DFT results

compound  space group  system  theory  remark  result  measured
Hf2ZrTiN4  Cmmm  -  DFT-PBE  -  electronic DOS in a window of about ±0.2 eV centered on the Fermi energy 0.371 states/eV per atom  -
ordered Ge$_{0.5}$Sn$_{0.5}$O  #129  -  HSE06@PBE  -  computed E$_{g}$ 1.0 eV  -
Zn2STe  R3m  -  DFT-PBE  -  cell parameter a 4.111 Å; cell parameter along the c axis 20.15 Å; ρ$_{calc}$ 4.905 g cm⁻³; mean NN distance 2.438 Å; shortest Zn–neighbor distance in the first coordination shell 2.346 Å; maximum distance from Zn to its first-shell neighbors 2.658 Å  -
Al4As3Sb  Cm  -  GW (G0W0 from PBE)  -  computed E$_{g}$ 1.7 eV  -
Al2 Cu1  #139  under biaxial strain of +1.2% in the (001) plane  MACE-MPA-0 (machine-learned potential)  -  atomic volume 15 Å^3/atom  unstrained Al2 Cu1 (I4/mcm): volume 14.96 Å³/atom (diffraction)
Au1 In4 Pd3  #156  -  MACE-MPA-0 (machine-learned potential)  -  atomic volume 20 Å^3/atom  -
AgInTcCl6  R3  -  rVV10  -  ρ$_{calc}$ 4.131 g cm⁻³; mean NN distance 2.481 Å; cell parameter a 6.823 Å; cell parameter along the c axis 15.95 Å; In-site bond length averaged over the 3 nearest neighbours 2.763 Å  -
C8 Si7 Ta1  #156  -  DFT-PBE  -  enthalpy of formation -0.2 eV atom⁻¹  -
C1 Hf2 S2  #139  -  rVV10  -  atomic volume 21 Å^3/atom  -
Bi1 Li1 O3  #167  lattice fixed to that of LiNbO$_{3}$  HSE06@PBE  -  computed E$_{g}$ 2.3 eV  unstrained Bi1 Li1 O3 (Pccn): optical gap 1.7 eV (diffuse reflectance)
C1 Fe1 Mn2 Sn1  #123  under 8 GPa  DFT-PBE  -  electronic DOS in a window of about ±0.2 eV centered on the Fermi energy 0.878 states/eV per atom; degree of spin polarisation around E$_{F}$ -28.31 %; largest local magnetic moment (spin contribution) 1.207 μB  -
Ti  #229  -  DFT-PBEsol  -  atomic volume 16 Å^3/atom  volume 17.68 Å³/atom (298 K, diffraction)
Al1 Bi1 O3  #221  lattice fixed to that of TiBiO$_{3}$  PW91  -  computed E$_{g}$ 1.1 eV  -
C1 N2 Te1 Zn6  #31  under biaxial strain of +3.6% in the (100) plane  PET-MAD-S 1.6 (machine-learned potential)  -  atomic volume 19 Å^3/atom  -
Nb3WC2  Cm  -0.5% uniaxial strain along [001]  DFT-PBEsol  -  electronic DOS in a window of about ±0.2 eV centered on the Fermi energy 0.393 states/eV per atom; elastic strain energy 0.462 meV/atom; σ$_{uniaxial}$ (tensile > 0) -1.996 GPa  -
Co2 Ge8 Ni1 Pt1  #12  -  DFT-r2SCAN  -  electronic DOS in a window of about ±0.4 eV centered on the Fermi energy 0.286 states/eV per atom  -
Ge2 Ir1 Pd1  #4  -  PET-OMat-S (machine-learned potential)  -  compression modulus 150 GPa  -
Mg3Cd4S2Se5  R3m  -  DFT-PBE  -  atomic volume 27 Å^3/atom  -
Sn2SSe3  P-3m1  at 1.5 GPa  DFT (LDA)  -  orientationally averaged effective hole mass (harmonic average) 0.673 m₀  -
cubic perovskite YAlO$_{3}$  -  -  TPSS  -  orientationally averaged effective hole mass (harmonic average) 0.736 m₀  -
Ta4WC5  I4/m  +4.5% uniaxial strain along [001]  LDA (VWN)  -  electronic DOS in a window of about ±0.2 eV centered on the Fermi energy 0.374 states/eV per atom  -
Ge2 S5 Sb1 Sc1  #156  -  DFT-HSE06  -  computed direct gap E$_{g}$,dir 1.089 eV  -
Cl3 Ni1 Rb1  #194  under biaxial strain of -0.75% in the (0001) plane  DFT-PBE  without LO-TO splitting  highest-frequency Γ mode without LO–TO splitting 270 1/cm  -
Al1 Ba2 Os1 Se6  #225  -  MACE-MPA-0 (machine-learned potential)  -  elastic stiffness constant C$_{11}$ 81.53 GPa; elastic stiffness constant C$_{12}$ 36.69 GPa; elastic stiffness constant C$_{44}$ -16.37 GPa  -